DFT results

Compound	Symmetry	System	Method	Remark	Ionization potential [eV]	experimental value
Zn<sub>4</sub>PbGe<sub>3</sub>O<sub>8</sub>	-	ultrathin sheet	DFT (PBE)	doubtful	4.60	-
cubic double perovskite Ba<sub>2</sub>CaMoO<sub>6</sub>(110)	-	8.8-Å-thick slab	DFT (PBEsol)	-	5.16	-
chalcostibite CuSbS<sub>2</sub>(100)	-	6.0-Å-thick slab	DFT (PBE)	-	5.02	CuSbS2 (Pnma): ionisation energy = 4.98 eV (thermally treated, after in vacuo surface cleaning, residual Na and oxide, XPS)
CdBr2	-	sheet	WC	-	7.23	-
cubic CaCl<sub>2</sub>(111)	Fm-3m	11.5-Å-thick slab	SCAN	-	7.71	-
rhombohedral SbInSeTe<sub>2</sub>	R3m	ultrathin sheet, 1-layer slab	PBE+D3(BJ)	doubtful	4.78	-
tetragonal CaHBr	P4/nmm	ultrathin sheet, thickness of 3 layers	HSE06@PBE	-	7.54	-
orthorhombic Hg<sub>2</sub>ZnTe<sub>3</sub>(010)	Imm2	13.8-Å-thick slab	DFT (r2SCAN)	-	5.17	-
rhombohedral HgSnCO(11-20)	R3m	7.2-Å-thick slab	DFT (PBE)	-	5.34	-
hexagonal PbBr<sub>2</sub>	P6<sub>3</sub>mc	ultrathin sheet, thickness of 2 layers	DFT (LDA)	-	7.19	-
tetragonal Mg<sub>2</sub>ZnO<sub>3</sub>(001)	I4/mmm	12.7-Å-thick slab	DFT (r2SCAN)	-	4.70	-
monoclinic Cu<sub>3</sub>AlIn<sub>2</sub>O<sub>6</sub>(010)	C2/m	9.5-Å-thick slab	DFT (PBE)	-	4.11	-
ordered GaP<sub>0.5</sub>Sb<sub>0.5</sub>	-	(11-20) surface slab, ≈8 Å thick, Sb → As substitution at the outermost Sb sites	DFT (PBE)	-	5.15	-
monoclinic YTaO<sub>4</sub>(100)	P2<sub>1</sub>	5.2-Å-thick slab	DFT (PBE)	-	6.73	-
rhombohedral TlSbPBr(11-20)	R3m	6.0-Å-thick slab	DFT (PBEsol)	-	4.98	-
InGaNAs	-	(11-20) surface slab, around 7 Å in thickness, indices relative to the ordered structure's axes, outermost As exchanged for P	DFT (PBEsol)	-	4.62	-
2H-WTe<sub>2</sub>	P6<sub>3</sub>/mmc	ultrathin sheet, thickness of 2 layers	DFT (LDA)	-	4.86	-
zinc blende GaP(110)	-	9.7-Å-thick slab	PBE0@PBE	-	6.11	ionisation energy = 6.01 eV ((110) face)
monoclinic ordered Ge<sub>0.4</sub>Si<sub>0.6</sub>(001)	C2/m	5.4 Å slab, dangling bonds saturated with H	DFT (LDA)	-	5.28	-
AlInTeSe	-	ultrathin sheet	LAK	doubtful	5.44	-
YLuCl6	C2	sheet, 4 layers	DFT (LDA)	-	8.32	-
bridgmanite (MgSiO<sub>3</sub>)	-	(001) slab, 9.5-Å-thick slab	DFT (LDA)	-	6.99	-
CdHfAs2O8	I-4m2	(100) surface, 6.9 Å film	DFT (PBEsol)	-	7.61	-
trigonal HgCd<sub>2</sub>ZnO<sub>4</sub>(11-20)	P3m1	8.7-Å-thick slab	vdW-DF2	-	5.86	-
4H-Ge(0001)	-	13.3 Å slab, dangling bonds saturated with H	DFT (PBE)	-	4.40	-
trigonal ordered In<sub>0.5</sub>Ga<sub>0.5</sub>Sb(11-20)	P3m1	8.9-Å-thick slab	DFT (PBEsol)	-	4.79	-
claudetite I (As<sub>2</sub>O<sub>3</sub>)	-	ultrathin sheet, 1-layer slab	PBE+D3(BJ)	-	6.06	-
w-AlN(11-20)	-	7.8-Å-thick slab	r²SCAN+D4	-	5.82	AlN (P63mc): ionisation energy = 9.5 eV (air-exposed epitaxial film, unchanged after sputter and anneal, synchrotron ARUPS)
GeI<sub>2</sub>	-	ultrathin sheet	DFT (r2SCAN)	-	5.93	-
GaAlO3	R-3	(0001) surface, 17.9 Å film	WC	-	6.63	-
GaAl2As3	I-4m2	(100) surface, 10.1 Å film	hybrid DFT (HSE06)	-	5.64	-
Sb4Te5Se	Cm	(010) surface, 4.2 Å film	DFT (PBEsol)	-	4.85	-